Computed values

As measured, HfTiO4 (orthorhombic, Pbcn) has a refractive index of 2.2 (film, at 550 nm, annealed, XPS Hf:Ti 0.38:0.62). Calculations on HfTiO4 (hafnium titanate) (space group I4_1md, No. 109) with DFT (r2SCAN) yield a refractive indices for light polarised (across c) of 2.306 and a refractive indices for light polarised (along c) of 2.463. With r²SCAN and r²SCAN+rVV10, we obtain for Ga2 Sr1 Te4 (space group I422, No. 97) a refractive indices for light polarised (across c) of 2.729 and a refractive indices for light polarised (along c) of 3.208. Calculations on Ag2 Ba1 Ge1 S3 Te1 (space group P1, No. 1) with DFT (r2SCAN) yield a refractive indices for light polarised (at θ = 73° from z and φ = −156° from x) of 2.466, a refractive indices for light polarised (at θ = 70° from z and φ = 107° from x) of 2.631 and a refractive indices for light polarised (at θ = 27° from z and φ = −29° from x) of 2.725. Calculations on Ga1 P1 S2 Se2 (space group P222, No. 16) with r²SCAN and r²SCAN+rVV10 yield a refractive indices for light polarised (along a) of 2.187, a refractive indices for light polarised (along b) of 2.263 and a refractive indices for light polarised (along c) of 2.095. As measured, WS2 (P63/mmc) has a refractive index of 3.75 (at 1550 nm, in the basal plane, spectroscopic ellipsometry). As measured, WS2 (layered, uniaxial, P63/mmc) has a refractive index of 2.44 (at 1550 nm, along c, spectroscopic ellipsometry). With DFT (r2SCAN), we obtain for 3R-WS2 (space group R3m) a refractive indices for light polarised (across c) of 3.652 and a refractive indices for light polarised (along c) of 2.342. Calculations on Cd3BeTe4 (space group I-42m) with DFT (r2SCAN) yield a refractive indices for light polarised (across c) of 2.738 and a refractive indices for light polarised (along c) of 2.708. Calculations on gamma-indium(II) selenide with DFT (r2SCAN) yield a refractive indices for light polarised (across c) of 2.710 and a refractive indices for light polarised (along c) of 2.643. Calculations on Ta3SBr7 (space group Cm) with DFT (r2SCAN) yield a refractive indices for light polarised (along z) of 2.112, a refractive indices for light polarised (along a) of 2.586 and a refractive indices for light polarised (along b) of 2.596. Calculations on Ga2 Se2 Te1 (space group I4_1md, No. 109) with r²SCAN and r²SCAN+rVV10 yield a refractive indices for light polarised (across c) of 2.568 and a refractive indices for light polarised (along c) of 2.478. Calculations on As1 S6 Sb3 (space group Pmc2_1, No. 26) with DFT (r2SCAN) yield a refractive indices for light polarised (along a) of 3.850, a refractive indices for light polarised (along b) of 3.439 and a refractive indices for light polarised (along c) of 2.797. With DFT (r2SCAN), we obtain for wurtz-kesterite Li2ZnSnSe4 a refractive indices for light polarised (at θ = 1° from z and φ = 0° from x) of 2.282, a refractive indices for light polarised (along b) of 2.341 and a refractive indices for light polarised (along a) of 2.342. With DFT (r2SCAN), we obtain for LiSi2N3 (space group Cmc21) a refractive indices for light polarised (along a) of 2.019, a refractive indices for light polarised (along b) of 1.977 and a refractive indices for light polarised (along c) of 2.019.